- Ga₄Pt₂MgY (Amm2, #38): r2SCAN meta-GGA average volume per atom 17.7 Å3/atom
- C₅H₄O₂S₃ (P2₁/c, #14): r²SCAN+rVV10 average volume per atom 12.2 Å3/atom [experiment: volume = 12.86 Å³/atom (223 K, diffraction)]
- Cu₃MgSc₄ (Pmmm, #47): r2SCAN meta-GGA average volume per atom 18.3 Å3/atom
- CeCo4B4 (P42/nmc): r2SCAN meta-GGA average volume per atom 9.9 Å3/atom [experiment: volume = 10.13 Å³/atom (diffraction)]
- PtSe2Br6 (P-1): r²SCAN+rVV10 average volume per atom 30.1 Å3/atom
- C₁₃H₁₀ClNO₂ (P1, #1): r²SCAN+rVV10 average volume per atom 9.6 Å3/atom
- C₁₀H₁₁Cl₂NO₂ (Pc, #7): r²SCAN+rVV10 average volume per atom 9.9 Å3/atom
- C₂₁H₁₀BrClMnNO₄ (P1̄, #2): r²SCAN+rVV10 average volume per atom 11.9 Å3/atom